Calculated properties

When Pb4CGe3 [P3m1, trigonal] is calculated with SevenNet-l3i5 (machine-learned potential) (remark: doubtful: it relaxed to a cell whose proportions differ from the given one's by over 8%), the bulk modulus is 43 GPa. When Au2CuTiTe4 [I-42m, tetragonal] is calculated with DFT (r2SCAN), the bulk modulus is 58 GPa. We ran MACE-MPA-0 (machine-learned potential) on TaNb2MoCo8 [P3m1] and found that its bulk modulus is 216 GPa. We ran DFT (r2SCAN) on Hf4Fe3Zn [P4/mmm, tetragonal] and found that its bulk modulus is 164 GPa. When KVN2 [Fd-3m, cubic] is calculated with DFT (PBEsol), the bulk modulus is 110 GPa. We ran DFT (r2SCAN) on C40 VSi2 [P6422] and found that its bulk modulus is 189 GPa. Measurements on it find a bulk modulus of 167.2 GPa (single crystal, Hill average of measured single-crystal elastic constants). When CaCl2 [Pnma, orthorhombic] is calculated with CHGNet 0.3.0+D3(BJ) (machine-learned potential) (remark: doubtful: it relaxed to a cell whose proportions differ from the given one's by over 8%), the bulk modulus is 20 GPa. When MgCd4S3Se2 [R3m] is calculated with MACE-MPA-0 (machine-learned potential), the bulk modulus is 47 GPa. When VSn2 [Fddd, orthorhombic] is calculated with DFT (PBEsol), the bulk modulus is 107 GPa. When Zn3Al2Se6 [R3, rhombohedral] is calculated with MACE-MPA-0 (machine-learned potential), the bulk modulus is 46 GPa. We ran PET-OMAD-S (machine-learned potential) on Zr2V4Mo2Si3Ge [C2, monoclinic] and found that its bulk modulus is 164 GPa. When La2TaN3O [Immm, orthorhombic] is calculated with MACE-MPA-0 (machine-learned potential), the bulk modulus is 176 GPa. We ran DFT (PBEsol) on Ag3Cd [Pm-3m, cubic] and found that its bulk modulus is 107 GPa. We ran HSE12s on PdIn2 [I4/mcm, tetragonal] and found that its bulk modulus is 83 GPa. When In5GaAlAs7 [R3m, rhombohedral] is calculated with PET-MAD-S 1.6 (machine-learned potential), the bulk modulus is 68 GPa. When V3CuN [Pm-3m, cubic] (lattice parameters set to Co3CuN values) is calculated with PET-OMat-S (machine-learned potential), the bulk modulus is 380 GPa. We ran DFT (PBEsol) on SnNi3S4 [P-43m, cubic] and found that its bulk modulus is 61 GPa. We ran DFT (PBEsol) on LaRu2AsP [I4mm, tetragonal] and found that its bulk modulus is 115 GPa. We ran PET-OMat-S (machine-learned potential) on Ni6ZnIn [P-6m2] and found that its bulk modulus is 163 GPa. When Ir3Pt4Cu [P4/mmm] is calculated with DFT (PBEsol), the bulk modulus is 299 GPa. We ran SevenNet-l3i5 (machine-learned potential) on Ti5Mo4Fe [P4/mmm, tetragonal] and found that its bulk modulus is 205 GPa. We ran DFT (r2SCAN) on Fe7Pb [I4/mmm] and found that its bulk modulus is 138 GPa. We ran DFT (PBEsol) on Ti2PdSb3 [P-4m2, tetragonal] and found that its bulk modulus is 113 GPa. We ran PET-OMat-S (machine-learned potential) on CdScPdNi [P-43m] and found that its bulk modulus is 106 GPa. We ran DFT (PBEsol) on BaCaPCl [R3m, rhombohedral] and found that its bulk modulus is 34 GPa. We ran hybrid DFT (HSE06) on Ru3Si [Fm-3m, cubic] (remark: doubtful: the cell is unstable against strain in DFT) and found that its bulk modulus is 265 GPa. When Ce2AsCl2I [P4mm] is calculated with PET-OMat-S (machine-learned potential), the bulk modulus is 46 GPa. When TiNb2Ru4Al [R-3m, rhombohedral] is calculated with PET-OMat-S (machine-learned potential), the bulk modulus is 213 GPa. When Sc3PtCu2 [P4/mmm, tetragonal] is calculated with DFT (PBEsol), the bulk modulus is 113 GPa. We ran DFT (r2SCAN) on PtPdZnGa [P4mm] and found that its bulk modulus is 177 GPa. When Al2TeS4 [C2/m, monoclinic] (lattice parameters set to In2TeS4 values) is calculated with BEEF-vdW, the bulk modulus is 7 GPa. We ran DFT (PBEsol) on NiPd2CuSn4 [C2/m, monoclinic] and found that its bulk modulus is 116 GPa.